[PBE+U] zircon-type yttrium orthovanadate (100), d_slab = 10.7 Å: ionization energy = 7.3 eV
[HSEsol] tetradymite (Bi2Te2S) in R-3m, sheet, 1 layer: theoretical smallest direct gap = 1.688 eV; vs measured: bulk Bi2Te2S (R-3m): band gap = 0.22 eV (polycrystal, from the Seebeck coefficient against temperature)
[PET-OMAD-S (machine-learned potential)] tetragonal strontium hydride bromide in P4/nmm: volume = 21 Å³/atom; vs measured: volume = 21.99 Å³/atom (diffraction)
[PBE+D3(BJ)] zinc-blende aluminium phosphide (110), d_slab = 17.4 Å (remark: doubtful: it includes the strain energy of another functional's geometry): surface energy = 1.2 J/m2
[PBE+D3(BJ)] wurtzite aluminum arsenide (10-10) in P6_3mc, d_slab = 3.5 Å: electron affinity = 3.0 eV; vs measured: AlAs (F-43m): electron affinity = 3.5 eV (300 K)
[HSE06+D3(BJ)] trigonal InGaPSb in P3m1: theoretical band gap = 0.7 eV
[PET-MAD-S 1.6 (machine-learned potential)] cubic HfTa3C4 in P-43m: shear modulus (Hill average) = 84.04 GPa, Young's modulus (Hill average) = 221.8 GPa, highest zone-centre vibration of the computed cell = 721.4 cm⁻¹, energy of mixing from HfC and TaC in the F-43m structure = -37.19 meV/atom
[PBEsol] tetragonal Th2Zn in I4/mcm: density of states within about 0.4 eV of the Fermi level = 1.109 states/eV per atom